{"compound": "CdGe₂O₅", "space_group": "P-1", "method": "HSE06", "theoretical least direct gap [eV]": 3.86, "theoretical band gap with spin-orbit coupling [eV]": 3.69}
{"compound": "Ga2Ti2O7", "space_group": "P21/c", "method": "HSE06", "theoretical least direct gap [eV]": 5.07}
{"compound": "Li₂Se₃Sn", "space_group": "C2/m", "method": "HSE06", "theoretical least direct gap [eV]": 1.62, "theoretical band gap with spin-orbit coupling [eV]": 1.40}
{"compound": "NaClO3", "space_group": "P213", "method": "HSE06", "theoretical least direct gap [eV]": 7.52}
{"compound": "Ruddlesden–Popper Ba₃O₇Sn₂", "method": "HSE06", "theoretical least direct gap [eV]": 3.97, "theoretical band gap with spin-orbit coupling [eV]": 3.64}
{"compound": "scheelite-type calcium molybdenum oxide", "space_group": "I4₁/a", "method": "HSE06", "theoretical least direct gap [eV]": 4.88, "observed": "band gap 4.76 eV (single crystal, optical absorption edge)"}
{"compound": "Ga₅Te₈Tl₃", "space_group": "P422", "method": "HSE06", "theoretical least direct gap [eV]": 0.92}
{"compound": "NbNi₂Sn₂Y", "space_group": "R3m", "method": "HSE06", "theoretical least direct gap [eV]": 1.20}